First-principles data

Calculations on orthorhombic ZrTa2W2C5 [#44] with TPSS yield a theoretical VBM–CBM gap of 0.00 eV. With DFT-HSE06, we obtain for tetragonal NaCuS [#129] a theoretical VBM–CBM gap of 1.66 eV. Calculations on monoclinic FeTaO2S2 [#10] with LAK yield a theoretical VBM–CBM gap of 0.00 eV. Calculations on HfPtS4 [P2/m] (-2.4% biaxial strain in the (100) plane) with DFT-PBE yield a theoretical VBM–CBM gap of 0.62 eV. Experiment gives Si0.5Ge0.5 (alloy, amorphous) an optical gap of 1.43 eV (film, hydrogenated a-Si,Ge:H, about 50 at.% Ge, magnetron sputtered, Tauc plot). With DFT-r2SCAN, we obtain for orthorhombic ordered Si0.5Ge0.5 [#40] (+2% uniaxial strain along [010]) a theoretical VBM–CBM gap of 0.55 eV. With r2SCAN+D3(BJ), we obtain for a sheet of SnO a theoretical VBM–CBM gap of 2.86 eV. Calculations on Pb2SnTiO6 [P4mm] (at 6 GPa) with DFT-HSE06 yield a theoretical VBM–CBM gap of 2.94 eV. With LDA (VWN), we obtain for rhombohedral Au4InBi [#146] (+3% uniaxial strain along [0001], other dimensions held) a theoretical VBM–CBM gap of 0.00 eV. With optB86b-vdW, we obtain for monoclinic Ta3Ge4Si2 [#5] (+2.25% shear strain between [010] and [001]) a theoretical VBM–CBM gap of 0.00 eV. Calculations on tetragonal HfSn3O8 [#121] (at 10 GPa) with r2SCAN+rVV10 yield a theoretical VBM–CBM gap of 2.78 eV. Calculations on InAlO3 [Imma] (+1% biaxial strain in the (010) plane) with PBE+D3(BJ) yield a theoretical VBM–CBM gap of 1.61 eV. With DFT-PBE, we obtain for Hf3ZrO8 [P-42m] (-1% uniaxial strain along [001]) a theoretical VBM–CBM gap of 4.36 eV. Experiment gives WMoS4 (alloy, P63/mmc) at ambient pressure a band gap of 1.4 eV (photoluminescence at ambient conditions). With DFT-PBEsol, we obtain for WMoS4 [P-6m2] (at 1 GPa) a theoretical VBM–CBM gap of 0.70 eV. With HSE06@PBE, we obtain for tetragonal Ga2AlPAs2 [#119] (-1.2% biaxial strain in the (100) plane) a theoretical VBM–CBM gap of 1.91 eV. With SCAN, we obtain for rhombohedral NaMoSO [#160] a theoretical VBM–CBM gap of 0.00 eV. When unstrained AlP (F-43m) is measured, the band gap is 2.45 eV (300 K, indirect). With DFT-PBE, we obtain for zinc blende AlP (+2.4% biaxial strain in the (110) plane) a theoretical VBM–CBM gap of 1.49 eV. With DFT-PBE, we obtain for triclinic Li2Al2SiGe3O12 [#1] (-0.8% uniaxial strain along [100]) a theoretical VBM–CBM gap of 3.62 eV. With DFT-r2SCAN, we obtain for ReMoO6 [P4mm] (+3% uniaxial strain along [100]) a theoretical VBM–CBM gap of 0.00 eV. With PW91, we obtain for monoclinic Sn2Ge3SiN8 [#8] a theoretical VBM–CBM gap of 1.12 eV. Calculations on a sheet of Sc2SSeTe with HSE03 yield a theoretical VBM–CBM gap of 1.66 eV. Experimentally, MgSiO3 (enstatite, Pbca) has a band gap of 8.8 eV (300 K, normal-incidence specular reflectance). Calculations on high-temperature clinoenstatite (MgSiO3) [C2/c] with LAK yield a theoretical VBM–CBM gap of 5.36 eV. Calculations on Ba2TiMnO6 [P4/mmm] (on the lattice of Ba2ZrMnO6) with AM05 yield a theoretical VBM–CBM gap of 0.00 eV. When TiO2 (TiO2 (B), C2/m) is measured, the band gap is 3.0 eV (n-type). Calculations on TiO2(B) [C2/m] (+3% biaxial strain in the (001) plane) with HSE03 yield a theoretical VBM–CBM gap of 4.01 eV. With HSE06@PBE, we obtain for Ga3AlP2As2 [Amm2] a theoretical VBM–CBM gap of 1.80 eV. Measurements on In0.75Ga0.25P (P63mc) find a band gap of 1.6 eV (nanostructure, 10 K, photoluminescence assigned to band-to-band emission). Calculations on monoclinic ordered In0.75Ga0.25P [#8] with DFT-HSE06 yield a theoretical VBM–CBM gap of 1.54 eV. Calculations on orthorhombic In3AlNSb3 [#25] (-1% biaxial strain in the (001) plane) with PBE+D3(BJ) yield a theoretical VBM–CBM gap of 0.00 eV. Calculations on trigonal PbGe2Se3 [#164] (-0.8% biaxial strain in the (0001) plane) with DFT-PBE yield a theoretical VBM–CBM gap of 0.00 eV. Calculations on CoNiGe2 [Pmc21] (+0.5% uniaxial strain along [010]) with DFT (LDA) yield a theoretical VBM–CBM gap of 0.00 eV. With PBE+D3(BJ)+SOC, we obtain for cubic CsKAgAuCl6 [#216] a theoretical VBM–CBM gap of 0.00 eV. With DFT-PBE, we obtain for monoclinic Ga6PAs2Sb3 [#6] (+1.5% uniaxial strain along [001]) a theoretical VBM–CBM gap of 0.00 eV. With revTPSS, we obtain for tetragonal Na2Al2SiSb [#99] a theoretical VBM–CBM gap of 0.00 eV. Calculations on cubic Sr2TiSnO6 [#225] with AM05 yield a theoretical VBM–CBM gap of 3.06 eV.